Calculated properties

When Ca2AgO3 [P-1] is calculated with HSE06, the formation energy is -1.97 eV/atom. When cubic NiZr₂ [Fd3̄m] is calculated with r2SCAN, the formation energy is -0.22 eV/atom. In experiments on NiZr2 (I4/mcm), the formation enthalpy is -112 kJ/mol (powder, calorimetry). When orthorhombic GeO₆Re₂ [Pbcn] is calculated with r2SCAN, the formation energy is -1.64 eV/atom. We ran r2SCAN on Zr5Zn3 [Im-3m] and found that its formation energy is -0.15 eV/atom. When tetragonal BGaGe₂O₁₂Si₂Tl₂ [I4₁] is calculated with r2SCAN, the formation energy is -2.17 eV/atom. We ran r2SCAN on hexagonal diamond Si [P63/mmc] and found that its formation energy is 0.01 eV/atom. When monoclinic CsIn₃S₅ [P2₁/c] is calculated with r2SCAN+rVV10, the formation energy is -0.93 eV/atom. We ran r2SCAN on orthorhombic PtW [Pmma] and found that its formation energy is -0.24 eV/atom. When RbHfF5 [P-1] is calculated with PBE0, the formation energy is -3.72 eV/atom. We ran rev-vdW-DF2 on KTlF2 [P4/nmm] and found that its formation energy is -2.30 eV/atom. We ran r2SCAN on rhombohedral LiO₆PbReSr [R3] and found that its formation energy is -2.13 eV/atom. When AlSi2As [P3m1] is calculated with r2SCAN, the formation energy is -0.28 eV/atom. We ran HSE06+D3 on tetragonal CuScTe₂ [I4̄2d] and found that its formation energy is -0.70 eV/atom. When HgZn2Se3 [Imm2] is calculated with r2SCAN+rVV10, the formation energy is -0.62 eV/atom. We ran PBEsol on monoclinic Li₂MgO₂₄Sc₄Si₈ [C2/m] and found that its formation energy is -3.01 eV/atom. We ran r2SCAN+rVV10 on Cd8SbAsP2I4 [P1] and found that its formation energy is -0.33 eV/atom.